When MnPdRhFe (space group I4̄m2) (at 6 GPa) is calculated with r2SCAN-L, the electronic density of states near the Fermi level (within about 0.2 eV) is 0.635 states/eV per atom, the Fermi-surface average of v_F is 3.485 10⁵ m/s, the spin polarization near the Fermi level is 28.53 % and the largest on-site spin moment is 3.488 μB.
We ran PBEsol on CoRu (space group P-3m1) (on the lattice of CoFe) and found that its electronic density of states near the Fermi level (within about 0.4 eV) is 1.504 states/eV per atom, its spin polarization near the Fermi level is -29.51 % and its largest on-site spin moment is 1.026 μB.
When YZnSn2 (space group P4/nmm) is calculated with PBEsol, the calculated bandgap is 0.00 eV.
Experimentally, CdCu2GeSe4 (α, stannite type, I-42m) has a density of 5.45 g/cm³. When CdCu₂GeSe₄ (space group Aem2) is calculated with r2SCAN, the mass per unit volume is 5.616 g/cm3, the ⟨d_NN⟩ is 2.438 angstrom, the unit-cell edge length a is 8.091 angstrom, the unit-cell edge length b is 8.033 angstrom and the c lattice constant is 11.43 angstrom.
When Pt₄Zr₂HfGe₂Si₂ (space group Immm) is calculated with r2SCAN, the E_f is -0.96 eV per atom.
We ran PBEsol on Sr4BiBr5 (space group C2/m) (remark: without LO-TO splitting) and found that its highest optical phonon frequency at Γ is 150 cm-1.
Experimentally, Ti2N (P42/mnm) has a volume of 12.37 Å³/atom (diffraction). We ran PET-OMat-S (machine-learned potential) on ε-Ti2N (space group P42/mnm) and found that its volume per atom is 12.4 A^3/atom.
We ran MACE-MPA-0 (machine-learned potential) on SnIr₂Mn (space group Fm3̄m) and found that its E_f is -0.15 eV per atom.
We ran MACE-MPA-0 (machine-learned potential) on Al₃Y₂Si₂ (space group C2/m) (-3.6% biaxial strain in the (100) plane) and found that its E(ε) − E(0) is 30.72 meV/atom and its mean in-plane stress σ_∥ (positive = tensile) is -7.711 GPa.
We ran PET-OMat-S (machine-learned potential) on Sn₃S₂Se₂Te₂ (space group P3̄m1) (P3m1 order with 17% unlike pairs) (remark: doubtful: it includes the strain energy of another functional's geometry) and found that its E_f is -0.22 eV per atom.
We ran SevenNet-l3i5 (machine-learned potential) on Bi₂NbTaP₂ (space group Pm) (remark: doubtful: it relaxed to a cell whose proportions differ from the given one's by over 8%) and found that its volume per atom is 21.1 A^3/atom.
We ran LDA on Cd3LaZr2 (space group P4/mmm) and found that its electronic density of states near the Fermi level (within about 0.2 eV) is 1.032 states/eV per atom.
We ran r2SCAN on Ti₂ZrAl₄O₁₂ (space group R3̄) and found that its calculated smallest direct gap is 3.740 eV.
When Ba2SrMnO6 (space group Fm-3m) is calculated with PBEsol, the calculated bandgap is 0.00 eV.
When LiTiIrSn (space group F-43m) is calculated with PBEsol, the bulk modulus is 158 GPa.
In the lab, C3H6N8O6 (P-1) shows a volume of 10.13 Å³/atom (298 K, diffraction). When C₃H₆N₈O₆ (space group P1̄) is calculated with HSE06+D3(BJ), the volume per atom is 10.1 A^3/atom.
When Sn₄AuPt₂ (space group R3̄m) (+1% biaxial strain in the (0001) plane) is calculated with r2SCAN-L, the electronic density of states near the Fermi level (within about 0.2 eV) is 0.335 states/eV per atom.
In the lab, Cu3AsS4 (Pmn21) shows a formation enthalpy of -179 kJ/mol (enargite, 298.15 K). We ran PET-OMAD-S (machine-learned potential) on enargite (Cu₃AsS₄) and found that its E_f is -0.24 eV per atom.
We ran r2SCAN-L on LuSiO (space group R3̄m) (+3.38% shear strain between [11-20] and [1-100]) and found that its CBM effective mass is 0.29 m0.
When SnZrSe2Te2 (space group Cm) is calculated with r2SCAN+D3(BJ), the electronic density of states near the Fermi level (within about 0.2 eV) is 0.240 states/eV per atom.
We ran PET-OMat-S (machine-learned potential) on VZr₂HfN₄ (space group Cm) and found that its Voigt–Reuss–Hill shear modulus is 133.6 GPa, its Hill-averaged Young's modulus is 337.2 GPa, its polycrystalline Poisson's ratio ν (Hill average) is 0.262, its speed of sound (longitudinal, polycrystalline) is 6.926 km s⁻¹, its polycrystalline transverse sound velocity is 3.934 km s⁻¹ and its θ_D from elastic constants is 581.2 K.
We ran MACE-MPA-0 (machine-learned potential) on AlRh₃Gd₂ (space group R3̄m) and found that its E_f is -0.89 eV per atom.
When rock-salt InTe (+2.4% uniaxial strain along [111], other dimensions held) is calculated with PET-OMAD-S (machine-learned potential), the E(ε) − E(0) is 3.153 meV/atom and the uniaxial tensile stress (negative in compression) is 1.408 GPa.
When LiNbO3-type TiMgO₃ (-2% biaxial strain in the (0001) plane) is calculated with PBEsol+DMFT, the largest screened d-shell local moment in the paramagnetic phase is 0.000 μB and the largest instantaneous d-shell magnetic moment is 1.176 μB.